C7H16F3NO3S (P-1), at 0.5 GPa
functional: HSE06+D3
unit cell dimension a: 7.584 Å
b-axis length: 8.456 Å
unit cell dimension c: 8.688 Å
density: 1.500 g cm⁻³
average distance from each atom to its closest neighbor: 1.160 Å
minimum distance from S to its nearest neighbors: 1.427 Å
experimental value: C7H16F3NO3S (P-1): a = 7.907, b = 8.817, c = 8.921 Å (single crystal, 173 K, single-crystal X-ray diffraction, on the paper's own axes)

Ti2CoS4 (C2/m, No. 12), at 4 gigapascals
functional: r2SCAN
unit cell dimension a: 12.33 Å
b-axis length: 3.329 Å
unit cell dimension c: 5.756 Å
density: 4.469 g cm⁻³
average distance from each atom to its closest neighbor: 2.314 Å
minimum distance from Ti to its nearest neighbors: 2.383 Å
experimental value: Ti2CoS4 (C2/m): b = 3.404 Å (neutron powder diffraction, on the paper's own axes)

PtPdLa4N4 (Cmmm, No. 65)
functional: r2SCAN
unit cell dimension a: 5.276 Å
b-axis length: 12.82 Å
unit cell dimension c: 5.277 Å
density: 8.496 g cm⁻³
average distance from each atom to its closest neighbor: 2.217 Å

Li2HfF6 (lithium hexafluorohafnate) (P-31m, No. 162), at 9 gigapascals
functional: r2SCAN
unit cell dimension a: 4.754 Å
unit cell dimension c: 4.507 Å
density: 5.766 g cm⁻³
average distance from each atom to its closest neighbor: 1.920 Å
minimum distance from F to its nearest neighbors: 1.911 Å
distance from F to its farthest first-shell neighbor: 1.991 Å
experimental value: Li2HfF6 (P-31m) at ambient pressure: a = 4.975, c = 4.645 Å (diffraction structure determination)

Ga4Ag2YCa (Amm2, No. 38), [100] axis strained uniaxially by -4.5%
functional: r2SCAN
unit cell dimension a: 6.334 Å
b-axis length: 4.625 Å
unit cell dimension c: 10.47 Å
density: 6.752 g cm⁻³
average distance from each atom to its closest neighbor: 2.685 Å
minimum distance from Y to its nearest neighbors: 3.001 Å

In2NiGd (Cmcm, No. 63)
functional: PBEsol
unit cell dimension a: 4.308 Å
b-axis length: 10.30 Å
unit cell dimension c: 7.327 Å
density: 9.106 g cm⁻³
average distance from each atom to its closest neighbor: 2.705 Å
experimental value: a = 4.335, b = 10.452, c = 7.327 Å (on the paper's own axes)

HfSnSe2Te2 (Pm), -1% biaxial strain in the (001) plane
functional: r2SCAN+D3(BJ)
unit cell dimension a: 6.918 Å
b-axis length: 3.790 Å
unit cell dimension c: 13.31 Å
density: 6.758 g cm⁻³
average distance from each atom to its closest neighbor: 2.748 Å
minimum distance from Se to its nearest neighbors: 2.584 Å

PtF4 (platinum tetrafluoride) (I4_1md, No. 109), [110] axis strained uniaxially by -0.75%
functional: PBEsol
unit cell dimension a: 6.649 Å
unit cell dimension c: 5.823 Å
density: 6.995 g cm⁻³
average distance from each atom to its closest neighbor: 1.909 Å
minimum distance from F to its nearest neighbors: 1.869 Å
distance from F to its farthest first-shell neighbor: 2.039 Å
experimental value: unstrained PtF4 (Fdd2): density 7.08 g/cm³

Y6NbSe12 (R-3), -3% biaxial strain in the (0001) plane
functional: r2SCAN
unit cell dimension a: 11.90 Å
unit cell dimension c: 12.10 Å
density: 5.282 g cm⁻³
average distance from each atom to its closest neighbor: 2.678 Å
minimum distance from Y to its nearest neighbors: 2.745 Å
distance from Y to its farthest first-shell neighbor: 3.099 Å

Au12MoCr2 (I4/m, No. 87)
functional: PBEsol
unit cell dimension a: 6.413 Å
unit cell dimension c: 12.01 Å
density: 17.24 g cm⁻³
average distance from each atom to its closest neighbor: 2.808 Å

Zn4HgCdTe6 (P3m1, No. 156)
functional: r2SCAN
unit cell dimension a: 4.411 Å
unit cell dimension c: 21.94 Å
density: 6.018 g cm⁻³
average distance from each atom to its closest neighbor: 2.691 Å

SeO2 (selenium dioxide) (Pmc2_1, No. 26)
functional: HSE06+D3
unit cell dimension a: 5.071 Å
b-axis length: 4.503 Å
unit cell dimension c: 7.806 Å
density: 4.135 g cm⁻³
average distance from each atom to its closest neighbor: 1.676 Å
minimum distance from O to its nearest neighbors: 1.617 Å
experimental value: SeO2 (downeyite, P42/mbc): density 4.161 g/cm³ (X-ray)

Cu2Cd3Ca2 (C2/m, No. 12), +0.8% biaxial strain parallel to (001)
functional: r2SCAN
unit cell dimension a: 10.33 Å
b-axis length: 4.394 Å
unit cell dimension c: 7.448 Å
density: 5.892 g cm⁻³
average distance from each atom to its closest neighbor: 2.779 Å
minimum distance from Cd to its nearest neighbors: 2.684 Å

MoKCsOF5 (Imm2, No. 44), -2% biaxial strain parallel to (010)
functional: HSE06
unit cell dimension a: 6.248 Å
b-axis length: 6.406 Å
unit cell dimension c: 9.075 Å
density: 3.465 g cm⁻³
average distance from each atom to its closest neighbor: 2.133 Å
minimum distance from Cs to its nearest neighbors: 3.120 Å

Cs2Tl2NiPdSe4 (Pmm2)
functional: r2SCAN
unit cell dimension a: 3.688 Å
b-axis length: 8.179 Å
unit cell dimension c: 10.01 Å
density: 6.357 g cm⁻³
average distance from each atom to its closest neighbor: 2.799 Å

Ni7Si (Fm-3m, No. 225), [111] axis strained uniaxially by -2.4%
functional: PBEsol
unit cell dimension a: 6.899 Å
density: 8.883 g cm⁻³
average distance from each atom to its closest neighbor: 2.414 Å
minimum distance from Ni to its nearest neighbors: 2.414 Å
distance from Ni to its farthest first-shell neighbor: 2.464 Å
mean strain normal to the load axis: 0.657 %

ZrNb2Ti3Ge2Si (Amm2), -1.2% biaxial strain in the (010) plane
functional: r2SCAN
unit cell dimension a: 3.615 Å
b-axis length: 12.08 Å
unit cell dimension c: 6.796 Å
density: 6.645 g cm⁻³
average distance from each atom to its closest neighbor: 2.606 Å
minimum distance from Ge to its nearest neighbors: 2.614 Å

Al2ZnMgIr4 (I4/mmm, No. 139)
functional: r2SCAN
unit cell dimension a: 6.033 Å
unit cell dimension c: 6.016 Å
density: 13.84 g cm⁻³
average distance from each atom to its closest neighbor: 2.610 Å

Nb2CSe2 (R-3m, No. 166), -2% biaxial strain parallel to (0001)
functional: r2SCAN+D3(BJ)
unit cell dimension a: 3.254 Å
unit cell dimension c: 27.51 Å
density: 7.025 g cm⁻³
average distance from each atom to its closest neighbor: 2.373 Å
minimum distance from Se to its nearest neighbors: 2.607 Å
distance from Se to its farthest first-shell neighbor: 2.607 Å

Al3Zn3Zr2 (Pmmm, No. 47)
functional: r2SCAN
unit cell dimension a: 4.051 Å
b-axis length: 4.077 Å
unit cell dimension c: 8.045 Å
density: 5.744 g cm⁻³
average distance from each atom to its closest neighbor: 2.846 Å
minimum distance from Zn to its nearest neighbors: 2.842 Å

NiPt2Fe3Mn2 (Pmm2, No. 25), at 3 gigapascals
functional: r2SCAN
remark: not the ground state
unit cell dimension a: 3.494 Å
b-axis length: 5.521 Å
unit cell dimension c: 5.529 Å
density: 11.31 g cm⁻³
average distance from each atom to its closest neighbor: 2.601 Å
minimum distance from Fe to its nearest neighbors: 2.588 Å

wolframite-type manganese molybdate, -0.75% biaxial strain parallel to (001)
functional: r2SCAN
unit cell dimension a: 4.721 Å
b-axis length: 5.688 Å
unit cell dimension c: 4.983 Å
density: 5.333 g cm⁻³
average distance from each atom to its closest neighbor: 1.873 Å
minimum distance from Mo to its nearest neighbors: 1.793 Å
experimental value: unstrained MnMoO4 (α, C2/m): density 4.05 g/cm³ (297 K, pycnometry)

C6F4I2 (P2_1/c, No. 14), -2% biaxial strain parallel to (001)
functional: HSE06+D3
unit cell dimension a: 7.982 Å
b-axis length: 5.937 Å
unit cell dimension c: 9.553 Å
density: 2.995 g cm⁻³
average distance from each atom to its closest neighbor: 1.466 Å
minimum distance from F to its nearest neighbors: 1.336 Å
experimental value: C6F4I2 (P21/c): a = 6.219, b = 11.617, c = 5.788 Å (180 K, X-ray diffraction, on the paper's own axes)

Ni5Ti (C2/m, No. 12)
functional: r2SCAN
unit cell dimension a: 7.936 Å
b-axis length: 3.530 Å
unit cell dimension c: 5.009 Å
density: 8.526 g cm⁻³
average distance from each atom to its closest neighbor: 2.469 Å
conventional unit cell angle β: 108.7 °

AuMgSb (P6_3mc, No. 186)
functional: PBEsol
unit cell dimension a: 4.485 Å
unit cell dimension c: 7.664 Å
density: 8.533 g cm⁻³
average distance from each atom to its closest neighbor: 2.754 Å

ReVMo2Te8 (Imm2, No. 44)
functional: r2SCAN+rVV10
unit cell dimension a: 3.534 Å
b-axis length: 28.28 Å
unit cell dimension c: 6.136 Å
density: 7.852 g cm⁻³
average distance from each atom to its closest neighbor: 2.701 Å
minimum distance from Re to its nearest neighbors: 2.685 Å

MoSe2 (molybdenum diselenide) (C2/m, No. 12), at 1 gigapascals
functional: r2SCAN+rVV10
unit cell dimension a: 13.64 Å
b-axis length: 3.291 Å
unit cell dimension c: 5.925 Å
density: 6.856 g cm⁻³
average distance from each atom to its closest neighbor: 2.532 Å
minimum distance from Se to its nearest neighbors: 2.498 Å
experimental value: MoSe2 (hexagonal, P63/mmc) at ambient pressure: density 6.9 g/cm³ (298 K)

L12 SnPd3 (Pm-3m, No. 221)
functional: r2SCAN
unit cell dimension a: 4.008 Å
density: 11.30 g cm⁻³
average distance from each atom to its closest neighbor: 2.834 Å
experimental value: a = 3.97 Å (cubic (fcc))

GaIrCaSrO6 (Cm, No. 8), [001] axis strained uniaxially by -1%
functional: r2SCAN
unit cell dimension a: 9.485 Å
b-axis length: 5.497 Å
unit cell dimension c: 5.493 Å
density: 6.903 g cm⁻³
average distance from each atom to its closest neighbor: 2.052 Å
minimum distance from Sr to its nearest neighbors: 2.426 Å

ZnCu2Si2 (C2/m, No. 12)
functional: r2SCAN
unit cell dimension a: 5.146 Å
b-axis length: 6.396 Å
unit cell dimension c: 4.574 Å
density: 5.668 g cm⁻³
average distance from each atom to its closest neighbor: 2.395 Å
conventional unit cell angle β: 104.6 °

NiPt4Fe5 (P4/mmm, No. 123), [001] axis strained uniaxially by -0.75%
functional: PBEsol
unit cell dimension a: 2.665 Å
unit cell dimension c: 18.16 Å
density: 14.40 g cm⁻³
average distance from each atom to its closest neighbor: 2.600 Å
minimum distance from Fe to its nearest neighbors: 2.484 Å
distance from Fe to its farthest first-shell neighbor: 2.665 Å

InGeS3 (C2/m, No. 12), at 0.5 gigapascals
functional: r2SCAN+D3(BJ)
unit cell dimension a: 12.25 Å
b-axis length: 3.620 Å
unit cell dimension c: 10.02 Å
density: 4.242 g cm⁻³
average distance from each atom to its closest neighbor: 2.308 Å
minimum distance from Ge to its nearest neighbors: 2.217 Å